{"formula": "Sn3GeSi2N8", "sg": "C2", "case": "+1.6% uniaxial strain along [010]", "xc": "WC", "directional harmonic mean hole mass ⟨1/mh*⟩⁻¹ [m₀]": 1.490}
{"formula": "TiNiAl", "sg": "Amm2", "xc": "SevenNet-l3i5 (machine-learned potential)", "V/N [Å³/atom]": 14.0}
{"formula": "C15 ZrFe2", "sg": "Fd-3m", "xc": "SevenNet-0 (machine-learned potential)", "V/N [Å³/atom]": 14.6, "expt.": "volume 14.83 Å³/atom (diffraction)"}
{"formula": "NiBr2", "case": "sheet", "xc": "PBE", "conduction band minimum below the vacuum level [eV]": 5.18}
{"formula": "La4BiSb3", "sg": "Pm-3m", "case": "-2.25% uniaxial strain along [001]", "xc": "r²SCAN", "V/N [Å³/atom]": 35.1}
{"formula": "orthorhombic MoGe2", "xc": "PBE", "DOS near EF (about ±0.4 eV) [states/eV per atom]": 0.153}
{"formula": "Li2MnF6", "sg": "P42/mnm", "xc": "MACE-MPA-0 (machine-learned potential)", "V/N [Å³/atom]": 10.9, "expt.": "Li2MnF6 (P-3m1): volume 10.44 Å³/atom (diffraction)"}
{"formula": "Nb4CP3", "sg": "Pmmm", "xc": "SevenNet-0 (machine-learned potential)", "V/N [Å³/atom]": 15.1}
{"formula": "ReSSe", "sg": "P6_3mc", "xc": "PBE+D3(BJ)", "V/N [Å³/atom]": 17.8}
{"formula": "MnAu2Al", "sg": "Fm-3m", "xc": "PBE", "ΔEf [eV/atom]": -0.26}
{"formula": "3C-SiC", "xc": "PBE", "remark": "doubtful: it includes the strain energy of another functional's geometry", "total-energy difference E − E_P63mc [meV per atom]": 0.62}
{"formula": "Ti2Cd", "sg": "I4/mmm", "xc": "rVV10", "DOS near EF (about ±0.2 eV) [states/eV per atom]": 0.699, "⟨vF⟩ [10⁵ m/s]": 2.660}